rock-salt HfN (Fm-3m)
functional: PBE
Poisson's ratio from the Hill-averaged bulk and shear moduli: 0.255
longitudinal sound velocity v<sub>l</sub> (polycrystalline): 5.939 km/s
speed of sound (shear waves, polycrystal): 3.404 km/s
Debye temperature Θ<sub>D</sub> from the average sound velocity: 496.6 K
measured: Poisson's ratio = 0.25 (cubic), Debye temperature = 291 K (NaCl type, 298 K, diffraction, X-ray Debye-Waller factors)

Nb2 Se5 (P2/m, no. 10), P = 2 GPa
functional: revTPSS
DOS within ~0.2 eV of E<sub>F</sub>: 0.599 states/eV per atom

Ni1 W1 (P4/mmm, no. 123)
functional: r²SCAN
DOS within ~0.2 eV of E<sub>F</sub>: 0.894 states/eV per atom
average electron speed at the Fermi level: 4.032 10⁵ m/s

AgAuSb (P4/nmm)
functional: r²SCAN
remark: doubtful: it includes the strain energy of another functional's geometry
ΔH<sub>f</sub>: 0.1 eV atom⁻¹

ordered Mg<sub>0.5</sub>Cd<sub>0.5</sub>GeO<sub>2</sub> (Pm, no. 6)
functional: r²SCAN
atomic volume: 14 A^3/atom

Al6 Eu1 Ru4 Sr1 (P6/mmm, no. 191)
functional: MACE-MPA-0 (machine-learned potential)
remark: without LO-TO splitting
highest Γ-point phonon frequency: 325 cm⁻¹

Co1 Mn1 Ni3 Pd3 (P4mm, no. 99)
functional: PBE
cell parameter a: 3.755 Å
c lattice constant: 7.382 Å
density: 9.718 g/cm³
average nearest-neighbour interatomic distance: 2.569 Å
shortest center-to-vertex distance in the Ni coordination polyhedron: 2.528 Å
distance from nickel to the furthest atom in its first coordination sphere: 2.683 Å

ordered W<sub>0.25</sub>Mo<sub>0.75</sub>S<sub>0.75</sub>Te<sub>1.25</sub> (Cm, no. 8), strained +3.6% in shear between [010] and [001]
functional: HSEsol
calculated direct band gap: 1.159 eV

LaOI (P4/nmm)
functional: PBE+D3
average electronic part of the relative permittivity: 4.994
long-wavelength refractive index n<sub>∞</sub> averaged over polarisation directions: 2.235
extraordinary minus ordinary refractive index: -0.123

ordered Al<sub>0.75</sub>In<sub>0.25</sub> (I4/mmm, no. 139), -1% biaxial strain parallel to (001)
functional: LDA
remark: doubtful: the k-mesh, or the interpolation on it, may be too coarse
wavenumber of the lowest-lying optical phonon at the Brillouin zone centre (negative if imaginary): 115.9 cm⁻¹

SnSiO4 (Pc), +1% biaxial strain in the (001) plane
functional: PBEsol
calculated energy band gap: 2.6 eV

Al1 C1 Cr1 Nb1 (P6<sub>3</sub>mc, no. 186)
functional: MACE-MPA-0 (machine-learned potential)
ΔH<sub>f</sub>: -0.3 eV atom⁻¹

Li4 O1 S3 Sn1 (Cmc2<sub>1</sub>, no. 36)
functional: r²SCAN
remark: doubtful: it includes the strain energy of another functional's geometry
ΔH<sub>f</sub>: -1.4 eV atom⁻¹

Al3 Ga2 In2 P7 (I-4m2, no. 119)
functional: SevenNet-l3i5 (machine-learned potential)
bulk modulus: 70 GPa

Fe1 Ir1 Li2 O4 (R-3m, no. 166)
functional: PBE
remark: doubtful: the run may have ended in a false, metastable or unconverged electronic or spin state
DOS within ~0.2 eV of E<sub>F</sub>: 0.974 states/eV per atom
DOS spin polarization near E<sub>F</sub>: 2.54 %
largest local spin magnetic moment μ<sub>spin</sub>: 1.871 μ_B

Ga1 In1 N3 Sc1 (P3m1, no. 156), -0.8% biaxial strain parallel to (10-10)
functional: PET-OMAD-S (machine-learned potential)
atomic volume: 11 A^3/atom

wilkmanite (trinickel tetraselenide)
functional: PBE
atomic volume: 17 A^3/atom
measured: volume = 16.79 Å³/atom (diffraction)

TiO2 (P21/c), on the lattice of HfO2
functional: vdW-DF-C09
calculated energy band gap: 2.5 eV
measured: unstrained TiO2 (phase not stated): band gap = 3.03 eV (0 K)

rock-salt silicon carbide
functional: PBEsol
bulk modulus: 258 GPa
measured: SiC (phase not stated): bulk modulus = 224 GPa

Sb1 Sc1 Sn1 Te4, sheet
functional: revTPSS
remark: doubtful
ionization energy: 5.7 eV

Al2TaNbO8 (Cm)
functional: WC
speed of sound (shear waves, polycrystal): 3.846 km/s
Debye temperature Θ<sub>D</sub> from the average sound velocity: 561.9 K

Ba<sub>2</sub>FeNbO<sub>6</sub> (barium iron niobate) (Amm2, no. 38)
functional: CHGNet 0.3.0 (machine-learned potential)
polycrystalline shear modulus in the Voigt-Reuss-Hill approximation: 55.29 GPa
E<sub>VRH</sub>: 143.5 GPa
Poisson's ratio from the Hill-averaged bulk and shear moduli: 0.298
longitudinal sound velocity v<sub>l</sub> (polycrystalline): 5.592 km/s
speed of sound (shear waves, polycrystal): 3.002 km/s
Debye temperature Θ<sub>D</sub> from the average sound velocity: 413.5 K

IrCu (P-6m2), +2.25% biaxial strain in the (0001) plane
functional: r²SCAN
DOS within ~0.2 eV of E<sub>F</sub>: 1.278 states/eV per atom
average electron speed at the Fermi level: 2.825 10⁵ m/s
energy relative to the unstrained structure: 20.31 meV/atom
average in-plane stress (tensile positive): 10.11 GPa

Pb1 Se1 Sn1 Te1 (Pm, no. 6)
functional: LDA
remark: doubtful: the gap is so narrow that the bands may be crossed or inverted
calculated direct band gap: 0.070 eV